Computed values

ScZr2Pt2AgSn3 (Imm2) was studied in HSEsol, where its calculated least direct gap equals 1.06 eV and its density equals 9.39 g/cm³.
Within r²SCAN+U, Cu2Sr6O9 (P4/mnc) is found to have a calculated least direct gap of 1.69 eV.
TiAlCaN3 (Cc) was studied in HSE06 hybrid DFT, where its calculated least direct gap equals 3.92 eV, its density equals 3.34 g/cm³ and its energy above competing phases equals 40 meV/atom.
Zn2(BF4)As (C2) was studied in HSE06 hybrid DFT, where its calculated least direct gap equals 3.82 eV and its calculated band gap with spin-orbit coupling equals 3.63 eV.
Within r²SCAN+rVV10, SnTl2S3 (Pnma) is found to have a calculated least direct gap of 0.93 eV. In experiments on SnTl2S3 (monoclinic, C2/m), the band gap is 1.44 eV.
distrontium iridium tetroxide (P-62m) was studied in HSE06 hybrid DFT, where its calculated least direct gap equals 1.59 eV. In the lab, Sr2IrO4 (layered perovskite, K2NiF4-derived, I41/acd) shows a smallest direct gap of 0.43 eV (single crystal, 10 K, spectroscopic ellipsometry).
Within r2SCAN meta-GGA, Ag2Sn2Si3P6 (I-42m) is found to have a calculated least direct gap of 0.26 eV.
HgCuSeI (Pmma) was studied in HSE06+D3, where its calculated least direct gap equals 1.91 eV, its calculated band gap with spin-orbit coupling equals 1.80 eV, its density equals 7.25 g/cm³ and its energy above competing phases equals 14 meV/atom.
Within HSE06 hybrid DFT, Li2AuAlSb2 (Pna21) is found to have a calculated least direct gap of 0.74 eV and a density of 6.31 g/cm³.
Within HSE06 hybrid DFT, ordered Hg0.5Cd0.25Zn0.25Te (I-42m) is found to have a calculated least direct gap of 0.84 eV.
Within HSE06 hybrid DFT, ZrHf2O6 (Imma) is found to have a calculated least direct gap of 5.66 eV.
Within HSE06 hybrid DFT, scheelite-type lead molybdenum oxide is found to have a calculated least direct gap of 3.88 eV and a calculated band gap with spin-orbit coupling of 3.59 eV.
Within HSE06 hybrid DFT, lithium indium disulfide (I4_1/amd) is found to have a calculated least direct gap of 2.51 eV. In the lab, LiInS2 (Pna21) shows a band gap of 3.59 eV (298 K).
caesium orthovanadate (Pmmn) was studied in HSE06 hybrid DFT, where its calculated least direct gap equals 5.35 eV and its calculated band gap with spin-orbit coupling equals 5.34 eV.
Within HSE06 hybrid DFT, MgSb2Te2Se2 (R-3m) is found to have a calculated least direct gap of 0.76 eV.
Within HSE06 hybrid DFT, LiNbO3-type magnesium titanium trioxide is found to have a calculated least direct gap of 5.31 eV. Measurements on MgTiO3 (geikielite, R-3) find a band gap of 3.7 eV.